WS (I41md)
functional: GGA-PBEsol
density of states within about 0.2 eV of the Fermi level: 0.664 states/eV per atom
mean Fermi velocity: 4.513 10⁵ m/s
Drude plasma energy (mean over directions): 5.713 eV
Drude plasma energy (in the basal plane): 6.358 eV
Drude plasma energy (along c): 4.132 eV
resistivity times mean free path, ρλ (mean over directions): 8.110 10⁻¹⁶ Ω m²

Rb2TlInBr4 (P2/m), on the lattice of K2TlInBr4
functional: HSE06
calculated band gap: 3.40 eV

GaAlB2As4 (Amm2)
functional: HSE06
calculated band gap: 1.37 eV

Mg₂Zn₄S₅Se (P3m1)
functional: GGA-PBEsol
calculated smallest direct gap: 1.664 eV

Ca2CdO3 (Immm)
functional: r2SCAN+D3(BJ)-ATM
energy of formation: -2.34 eV per atom

CdGaF6 (R-3)
functional: GGA-PBEsol
density of states within about 0.2 eV of the Fermi level: 1.275 states/eV per atom

Pt₄NiAu intermetallic (P4/mmm)
functional: MACE-MPA-0 (machine-learned potential)
volume: 15.3 Å³ per atom

T′-lanthanum copper oxide, under biaxial strain of +3% in the (110) plane
functional: r²SCAN
remark: without LO-TO splitting
top optical phonon: 472 cm⁻¹
measured: unstrained La2CuO4 (Cmce): highest zone-centre phonon 684 cm⁻¹ (10 K, infrared reflectance with Kramers-Kronig analysis)

Sr₃SiO (Imma)
functional: r2SCAN+D3(BJ)
remark: doubtful: it includes the strain energy of another functional's geometry
energy of formation: -1.53 eV per atom

Ca₂BiSbO₆ (R3̄), external pressure of 2 GPa
functional: HSE06
calculated band gap: 3.82 eV

Co₂AsPO₈ (P1̄)
functional: r2SCAN+D3(BJ)
density: 4.939 g/cm³
mean distance to the nearest neighbour: 1.766 Å
lattice constant a: 5.256 Å
lattice constant b: 5.306 Å
lattice constant c: 5.503 Å
mean distance from As to its 6 nearest neighbours: 1.857 Å

WRhPtNi intermetallic (I4̄m2)
functional: GGA-PBEsol
remark: without LO-TO splitting
top optical phonon: 231 cm⁻¹

Bi3SbIn4O12 (Pm)
functional: GGA-PBEsol
mean electronic relative permittivity: 6.412
long-wavelength refractive index (mean over directions): 2.532

La2GaAl2Ge (P-6m2)
functional: HISS+SOC
calculated band gap: 0.00 eV

CdMgSSe (P-4m2)
functional: PET-MAD-S 1.6 (machine-learned potential)
elastic constant C44: 26.45 GPa
Poisson's ratio (Hill average): 0.351
longitudinal speed of sound in a polycrystal: 4.387 km/s
transverse speed of sound in a polycrystal: 2.101 km/s
elastic Debye temperature: 238.6 K

CaB2C2 (I4/mcm)
functional: r2SCANh
calculated band gap: 1.11 eV

In₄NP₂Bi (Pmm2)
functional: GGA-PBEsol
remark: doubtful: differences from other cells or methods may come from unequal k-meshes, smearings or other settings
lowest optical phonon at the zone centre (negative if imaginary): 24.06 cm⁻¹

thallium cadmium bismuth chloride TlCdBiCl₆ (P312)
functional: PET-OMAD-S (machine-learned potential)
lowest optical phonon at the zone centre (negative if imaginary): 24.52 cm⁻¹

Zr₄Ta₄SiGe₃ (Amm2)
functional: r²SCAN
energy of formation: -0.73 eV per atom

NbCo3Al2 (P4/mmm), at 5 GPa
functional: r²SCAN
remark: without LO-TO splitting
top optical phonon: 412 cm⁻¹

ordered ZnS₀.₈Te₀.₂ (P3m1), uniaxial strain ε = -1% along [11̄00]
functional: Stillinger-Weber (force field)
lowest optical phonon at the zone centre (negative if imaginary): 23.97 cm⁻¹

mercury hafnium fluoride HgHfF₆ (Fm3̄m)
functional: TPSS
calculated band gap: 3.99 eV

hafnium orthosilicate (I4₁md)
functional: GGA-PBEsol
energy of formation: -3.07 eV per atom
measured: HfSiO4 (hafnon (zircon structure), I41/amd): formation enthalpy -2050.6 kJ/mol (298 K, drop solution calorimetry)

Ba₂La₂O₂Se₃ (C2/m)
functional: LDA
energy of formation: -2.64 eV per atom